First-principles data

## TiZr2N3 (space group I4/mmm)
PET-OMAD-S (machine-learned potential) results
elastic constant C44: 106.2 GPa
Poisson's ratio (Hill average): 0.257
longitudinal speed of sound in a polycrystal: 7.867 km/s
transverse speed of sound in a polycrystal: 4.499 km/s
elastic Debye temperature: 668.0 K

## RuPtAgGa (space group F-43m)
DFT-r2SCAN results
elastic constant C44: 69.00 GPa
Drude plasma energy (mean over directions): 5.201 eV
resistivity times mean free path, ρλ (mean over directions): 7.784 10⁻¹⁶ Ω m²
Poisson's ratio (Hill average): 0.389
longitudinal speed of sound in a polycrystal: 4.455 km/s
transverse speed of sound in a polycrystal: 1.898 km/s

## Ni3PdIn2 (space group P-6m2, hexagonal)
MACE-MPA-0 (machine-learned potential) results
elastic constant C44: 30.58 GPa
Poisson's ratio (Hill average): 0.316
longitudinal speed of sound in a polycrystal: 4.264 km/s
transverse speed of sound in a polycrystal: 2.212 km/s
elastic Debye temperature: 288.5 K

## fcc copper
DFT-PBEsol results
elastic constant C44: 94.27 GPa
Drude plasma energy (mean over directions): 9.079 eV
resistivity times mean free path, ρλ (mean over directions): 6.521 10⁻¹⁶ Ω m²
Poisson's ratio (Hill average): 0.341
longitudinal speed of sound in a polycrystal: 5.172 km/s
transverse speed of sound in a polycrystal: 2.542 km/s
experiment: C44 75.5 GPa (fcc, single crystal, 298 K, adiabatic), plasma energy 9.04 eV (unscreened Drude value), Poisson's ratio 0.35 (298 K), longitudinal speed of sound 5 km/s (298 K), transverse speed of sound 2325 m/s (fcc)